Calculated properties

Crystal & Symmetry & Theory & Remark & Result & measured \\
\hline
Tl$_2$Co$_3$O$_3$(SO$_4$)$_2$ & #150 & r2SCAN & - & cell volume per atom 16 Å3/atom & - \\
TlCu2NbS4 & Pbcm & r²SCAN+rVV10 & - & mass density 5.09 g/cc; energy above the lowest-energy combination of other phases 0 meV atom⁻¹; cohesive energy E$_c$ 4.44 eV atom⁻¹ & - \\
RbBiW2O8 & P-3m1 & HSE06 & - & calculated VBM–CBM gap 5.1 eV & - \\
K2Na2ZnAs2 & R-3m & HSE06 & - & calculated VBM–CBM gap 1.3 eV & - \\
EuAsO4 & I41/amd & r²SCAN+rVV10 & the magnetic order is undecided & net magnetization 1.0 μB/atom & - \\
Sr$_2$Mn$_2$O$_5$ & #46 & r²SCAN+U & - & cell volume per atom 13 Å3/atom & Sr2Mn2O5 (Pbam): volume = 12.58 Å³/atom (diffraction) \\
BaPbO3 & Imma & r2SCAN & - & cell volume per atom 16 Å3/atom & volume = 15.44 Å³/atom (diffraction) \\
La2NiReO6 & R-3 & r²SCAN+U+rVV10 & - & cell volume per atom 12 Å3/atom & - \\